First-principles data

We ran r2SCAN+U on monoclinic NaMoF₆ (C2/m) and found that its density is 2.92 g/cm³ and its energy above competing phases is -29 meV/atom.
When tetragonal Ni₃Os₂Ir₄ (P4/mmm) is calculated with r²SCAN, the density is 18.77 g/cm³, the cohesive energy is 6.50 eV/atom and the states at Fermi level is 0.91 per eV per atom.
When tetragonal Ag₂BaGaTe₄ (I-42m) is calculated with r²SCAN, the volume is 31.9 Å³ per atom.
When tetragonal KTcO(PO₄) (P4₁22) is calculated with r²SCAN, the density is 3.61 g/cm³, the energy above competing phases is 22 meV/atom and the cohesive energy is 5.26 eV/atom.
When AgInTe2 (Cmmm) is calculated with r2SCAN+rVV10, the energy of formation is -0.27 eV per atom. In the lab, AgInTe2 (I-42d) shows a formation enthalpy of -123 kJ/mol, or -0.3187 eV/atom.
We ran HSE on cubic diarsenic trisulfide (P4₁32) and found that its calculated band gap is 3.42 eV. In experiments on As2S3 (amorphous), the optical gap is 2.32 eV (300 K, liquid quenched).
We ran r²SCAN on KMn2RhO6 (P63/mcm) and found that its energy of formation is -1.81 eV per atom.
We ran GGA-PBE on orthorhombic calcium pentafluoroaluminate (Pnma) (compare: mixture) and found that its volume in PBE is 13.63 Å³ per atom and its formation energy in PBE is -3.707 eV per atom. In experiments on CaAlF5 (C2/c), the volume is 13.09 Å³/atom (diffraction).
We ran HSE on orthorhombic RbNaO (Pnma) and found that its calculated least direct gap is 4.02 eV.
We ran r²SCAN on cubic BiIrSe (P2₁3) (spin polarisation off) and found that its calculated least direct gap is 1.24 eV.
When monoclinic Na₂NiIO₆ (P2₁/c) is calculated with r2SCAN+U, the largest atomic moment is 1.59 μB and the magnetisation is 0.11 T.
We ran HSE on tetragonal lead(II) selenide (I4₁/a) and found that its calculated band gap is 1.52 eV. As measured, PbSe (phase not stated) has a band gap of 0.27 eV (300 K, at L point).
When monoclinic RbGaS₂ (C2/c) is calculated with r2SCAN+rVV10, the density is 3.28 g/cm³, the energy above competing phases is 54 meV/atom and the cohesive energy is 3.71 eV/atom.
When monoclinic Li₂ZnB₂O₅ (P2₁) is calculated with an optimally tuned hybrid (PBE-based), the tuned share of exact exchange at short range is 34.7 % and the spread of the Wannier function that it's tuned on is 0.82 Å².
We ran r2SCAN+U on monoclinic KBa₂CoO₄ (C2/c) and found that its volume is 18.6 Å³ per atom.
When tetragonal MgZrN₂ (I4₁/amd) is calculated with GGA-PBE, the bulk modulus is 185 GPa.
We ran HSE on tetragonal Cu₂CoI₄ (I-42m) and found that its energy of formation is -0.49 eV per atom.
We ran an optimally tuned hybrid (PBE-based) on rhombohedral SrCdO₂ (R-3m) and found that its tuned share of exact exchange at short range is 21.3 % and its spread of the Wannier function that it's tuned on is 1.64 Å².
When BaPtTe2 (Cmcm) is calculated with HSE, the calculated band gap is 0.76 eV.
We ran r2SCAN+rVV10 on cubic rubidium tetrahydroborate (Fm-3m) and found that its density is 1.99 g/cm³, its energy above competing phases is 79 meV/atom and its cohesive energy is 3.13 eV/atom. Measurements on RbBH4 (cubic, Fm-3m) find a density of 1.92 g/cm³.
We ran HSE on monoclinic Lu₂I₂Br (C2/m) and found that its calculated least direct gap is 1.41 eV.
We ran r2SCAN+rVV10 on RbBiSiS4 (P21/c) and found that its net moment is 0.00 μB per atom.
When rhombohedral Sr₂GaSbO₆ (R-3) is calculated with r²SCAN, the energy of formation is -2.47 eV per atom.
When CsCu3Se2 (R-3m) is calculated with r²SCAN, the electronic permittivity by r2SCAN is 5.07.